When SiC in Imm2 (+0.8% biaxial strain in the (100) plane) is calculated with DFT-PBEsol (remark: without LO-TO splitting), the top zone-centre optical mode is 891 cm⁻¹. Measurements on unstrained SiC (3-layer polytype, F-43m) find a highest zone-centre phonon of 795 cm⁻¹ (Raman).
We ran DFT-r2SCAN on Rb2NaRhF6 in Fm-3m (remark: without LO-TO splitting) and found that its top zone-centre optical mode is 547 cm⁻¹.
When La4Au3Li in P4/mmm is calculated with DFT-PBEsol (remark: without LO-TO splitting), the top zone-centre optical mode is 280 cm⁻¹.
We ran DFT-PBEsol on Ru2Co in P6_3/mmc (remark: without LO-TO splitting) and found that its top zone-centre optical mode is 291 cm⁻¹.
We ran MACE-MPA-0 (machine-learned potential) on In3Al2P3As2 in Imm2 (remark: without LO-TO splitting) and found that its top zone-centre optical mode is 390 cm⁻¹.
We ran DFT-PBEsol on A15 V3Sb in Pm-3n (remark: without LO-TO splitting) and found that its top zone-centre optical mode is 279 cm⁻¹.
When HfTiCN in P2/m is calculated with DFT-PBEsol (remark: without LO-TO splitting), the top zone-centre optical mode is 699 cm⁻¹.
We ran DFT-r2SCAN on Cu2ZnSiS2Se2 in Fmm2 (-1% biaxial strain in the (001) plane) (remark: without LO-TO splitting) and found that its top zone-centre optical mode is 465 cm⁻¹.
We ran DFT-r2SCAN on ZrNi6Al in P4/mmm (at 4 GPa) (remark: without LO-TO splitting) and found that its top zone-centre optical mode is 352 cm⁻¹.
When In4PAsSb2 in Pmm2 is calculated with PET-OMat-S (machine-learned potential) (remark: without LO-TO splitting), the top zone-centre optical mode is 265 cm⁻¹.
When InCl in Cmcm (+1.5% biaxial strain in the (001) plane) is calculated with DFT-PBEsol (remark: without LO-TO splitting), the top zone-centre optical mode is 128 cm⁻¹.
When Cs2LiAlCl6 in Fm-3m (at 1 GPa) is calculated with DFT-r2SCAN (remark: without LO-TO splitting), the top zone-centre optical mode is 337 cm⁻¹.